Crystal & Symmetry & System & Method & Remark & Result & experimental value \\
\hline
AuCuSnBi & P3m1 & - & r²SCAN+rVV10 & doubtful: it includes the strain energy of another functional's geometry & formation energy -0.01 eV atom⁻¹ & - \\
hexagonal ordered GaTe$_{0.5}$Se$_{0.5}$ & P$\bar{6}$m2 & at 3 GPa & GLLB-SC & - & theoretical direct band gap 0.553 eV & GaTe0.5Se0.5 (alloy, monoclinic, C2/m): band gap 1.8 eV (nanostructure, photoluminescence) \\